Formula & Symmetry & measured & Theory & Result \\
\hline
rhombohedral Mg4SnSeTe4 & R3m, no. 160 & - & PET-OMAD-S (machine-learned potential) & Hill-averaged shear modulus GH 31.30 GPa; VRH-averaged elastic modulus E 77.68 GPa; elastic stiffness constant C11 90.43 GPa; elastic stiffness constant C12 29.13 GPa; elastic stiffness constant C13 31.72 GPa; elastic stiffness constant C33 83.98 GPa \\
GaAs & - & shear modulus = 48.8 GPa (zincblende, isotropic polycrystal average), Young's modulus = 120 GPa (zincblende), C11 = 119 GPa (cubic, 298 K), C12 = 53.72 GPa (single crystal, 300 K), C44 = 59.52 GPa (single crystal, 298 K) & PBEsol+D3 & Hill-averaged shear modulus GH 42.76 GPa; VRH-averaged elastic modulus E 106.8 GPa; elastic stiffness constant C11 109.2 GPa; elastic stiffness constant C12 51.79 GPa; elastic stiffness constant C44 55.85 GPa \\